{"compound": "Mo3S7SnTe", "space_group": "P3m1, trigonal", "system": "Sb at the Mo position (Sb_Mo) (site 1 of 3), doped with 16.7% antimony", "method": "r2SCAN+rVV10", "N(E) within ~0.4 eV of EF [states/eV per atom]": 0.127}
{"compound": "C4Sc2Ta3", "space_group": "C2/m, monoclinic", "system": "neutral Sc vacancy (V_Sc), simulation box of 27 atoms", "method": "AM05", "N(E) within ~0.4 eV of EF [states/eV per atom]": 0.317}
{"compound": "NbSbSi", "space_group": "P4/nmm, tetragonal", "system": "(1 0 1) surface plane, 13.3 Å slab", "method": "r²SCAN", "mean NN distance [Å]": 2.682, "film thickness t from the outermost nuclear positions [Å]": 12.61, "min. internuclear distance [Å]": 2.490}
{"compound": "CaIrRuSi2", "space_group": "I-4m2, tetragonal", "system": "(1 0 0) surface plane, 8.2 Å slab", "method": "GGA-PBEsol", "surface energy σ [J/m²]": 2.1}
{"compound": "Ba3P4Zn2", "space_group": "C2/m, monoclinic", "system": "In at the Zn position (In_Zn), 1 out of 8", "method": "r²SCAN", "remark": "doubtful", "total spin magnetic moment of the cell [Bohr magnetons]": 0.330, "maximum spin magnetic moment on a single atom [Bohr magnetons]": 0.015}
{"compound": "manganese disulfide", "space_group": "P6_3mc, hexagonal", "experimental value": "MnS2 (Pa-3): ordered moment = 5 μB (for Mn, 4.2 K)", "method": "MS1", "maximum spin magnetic moment on a single atom [Bohr magnetons]": 2.935}
{"compound": "Cl5Cs2In", "space_group": "P4/mmm, tetragonal", "system": "Se at the Cl position (Se_Cl) (6-fold site), 1 out of 20", "method": "r²SCAN", "total spin magnetic moment of the cell [Bohr magnetons]": 1, "maximum spin magnetic moment on a single atom [Bohr magnetons]": 0.610}
{"compound": "Ni6Se2Sn", "space_group": "I4mm, tetragonal", "system": "(1 0 0) surface plane, 3.6 Å slab", "method": "HSE", "remark": "doubtful: it includes the strain energy of another functional's geometry", "surface energy σ [J/m²]": 1.2}
{"compound": "BiO6Sr3", "space_group": "R-3, rhombohedral", "method": "r2SCAN+rVV10+SOC", "N(E) within ~0.4 eV of EF [states/eV per atom]": 0.968}
{"compound": "zircon-type scandium vanadate", "system": "Pt at the Sc position (Pt_Sc), 1 out of 6", "experimental value": "undoped ScVO4 (I41/amd): optical gap = 3.49 eV (77 K, lowest band of the luminescence excitation spectrum)", "method": "PBEsol0", "calculated largest energy gap near the Fermi level [eV]": 3.140, "calculated occupied-unoccupied gap [eV]": 3.140, "total spin magnetic moment of the cell [Bohr magnetons]": 1, "maximum spin magnetic moment on a single atom [Bohr magnetons]": 0.581}
{"compound": "IrO5V", "space_group": "C2/c, monoclinic", "system": "neutral vanadium vacancy (Vac_V), simulation box of 28 atoms", "method": "v2-sregTM", "N(E) within ~0.4 eV of EF [states/eV per atom]": 0.400, "spin polarization around the Fermi energy [%]": 19.82, "total spin magnetic moment of the cell [Bohr magnetons]": 3.064, "maximum spin magnetic moment on a single atom [Bohr magnetons]": 0.674}
{"compound": "Cl2Cs2F4Pt", "space_group": "I4/mmm, tetragonal", "system": "Ba at the Cs position (Ba_Cs), 1 out of 8", "method": "LDA", "remark": "doubtful: it includes the strain energy of another functional's geometry", "substitution energy E_sub [eV]": -2.6}